{"compound": "Li2SbTe", "space_group": "Amm2", "method": "PBEsol", "remark": "without LO-TO splitting", "top optical phonon [cm-1]": 415}
{"compound": "HgTe", "space_group": "F-43m", "system": "+0.5% biaxial strain in the (110) plane", "method": "r²SCAN", "remark": "without LO-TO splitting", "top optical phonon [cm-1]": 99, "experiment": "HgTe (zinc blende, F-43m): highest zone-centre phonon = 116 cm⁻¹ (film, 1.5 K, resonant Raman scattering)"}
{"compound": "copper aluminum diselenide", "space_group": "P42/m", "method": "PBEsol", "remark": "without LO-TO splitting", "top optical phonon [cm-1]": 426}
{"compound": "Ag3Nb4", "space_group": "P6/mmm", "method": "r²SCAN", "remark": "without LO-TO splitting", "top optical phonon [cm-1]": 298}
{"compound": "ZnPdLaSi2", "space_group": "I-4m2", "system": "on the lattice of LaPdZnGe2", "method": "PET-OMAD-S (machine-learned potential)", "remark": "without LO-TO splitting", "top optical phonon [cm-1]": 343}
{"compound": "MnSi4", "space_group": "Im-3m", "system": "on the lattice of MnGe4", "method": "MACE-MPA-0 (machine-learned potential)", "remark": "without LO-TO splitting", "top optical phonon [cm-1]": 301}
{"compound": "NiGaGe", "space_group": "P4/nmm", "method": "SG4", "remark": "without LO-TO splitting", "top optical phonon [cm-1]": 268}
{"compound": "Ta3Mo2", "space_group": "I4/mmm", "method": "HSEsol", "remark": "without LO-TO splitting", "top optical phonon [cm-1]": 242}
{"compound": "SOBr2", "space_group": "P21/m", "method": "PBEsol+D3", "remark": "doubtful: it relaxed to a cell whose proportions differ from the given one's by over 8%; without LO-TO splitting", "top optical phonon [cm-1]": 1169}
{"compound": "Hg4CdSe3Te2", "space_group": "Imm2", "system": "+1.6% biaxial strain in the (001) plane, other dimensions held", "method": "r²SCAN", "remark": "without LO-TO splitting", "top optical phonon [cm-1]": 157}
{"compound": "Cu2Ca2AsSb", "space_group": "P-6m2", "method": "PBEsol", "remark": "without LO-TO splitting", "top optical phonon [cm-1]": 243}
{"compound": "BiSbTe5", "space_group": "Cm", "system": "-3% uniaxial strain along [010]", "method": "LDA", "remark": "without LO-TO splitting", "top optical phonon [cm-1]": 171}
{"compound": "Al2In2PAsSb2", "space_group": "Cm", "method": "BEEF-vdW", "remark": "without LO-TO splitting", "top optical phonon [cm-1]": 334}
{"compound": "Y4S2TeSeH4", "space_group": "C2/m", "method": "PBEsol", "remark": "without LO-TO splitting", "top optical phonon [cm-1]": 1200}
{"compound": "wurtzite BeO", "space_group": "P63mc", "system": "+2.25% shear strain between [1-100] and [11-20]", "method": "PBEsol+D3(BJ)", "remark": "without LO-TO splitting", "top optical phonon [cm-1]": 884, "experiment": "unstrained BeO (bromellite, P63mc): highest zone-centre phonon = 1097 cm⁻¹ (Raman)"}
{"compound": "Y2MgGeN4", "space_group": "I-42m", "method": "PBEsol", "remark": "without LO-TO splitting", "top optical phonon [cm-1]": 658}
{"compound": "B2Al4N5As", "space_group": "P3m1", "method": "PET-OMAD-S (machine-learned potential)", "remark": "without LO-TO splitting", "top optical phonon [cm-1]": 1091}
{"compound": "AlGaB2N4", "space_group": "Amm2", "system": "+1.6% biaxial strain in the (001) plane", "method": "PBEsol", "remark": "without LO-TO splitting", "top optical phonon [cm-1]": 919}
{"compound": "GaIn2AsSb2", "space_group": "P3m1", "method": "PBEsol", "remark": "without LO-TO splitting", "top optical phonon [cm-1]": 212}
{"compound": "In7As2Sb5", "space_group": "R3m", "system": "+1.5% uniaxial strain along [11-20], other dimensions held", "method": "PET-MAD-S 1.6 (machine-learned potential)", "remark": "without LO-TO splitting", "top optical phonon [cm-1]": 210}
{"compound": "AgSnGe", "space_group": "F-43m", "method": "SOGGA", "remark": "without LO-TO splitting", "top optical phonon [cm-1]": 142}
{"compound": "Ca2SrF6", "space_group": "P-31m", "method": "vdW-DF3-opt2", "remark": "without LO-TO splitting", "top optical phonon [cm-1]": 389}
{"compound": "platinum(II) sulfide", "space_group": "P42/m", "system": "-3% uniaxial strain along [110]", "method": "PET-MAD-S 1.6 (machine-learned potential)", "remark": "without LO-TO splitting", "top optical phonon [cm-1]": 440}
{"compound": "Ga3AlSb4", "space_group": "Amm2", "system": "+2.4% uniaxial strain along [001]", "method": "HSE06", "remark": "without LO-TO splitting", "top optical phonon [cm-1]": 325}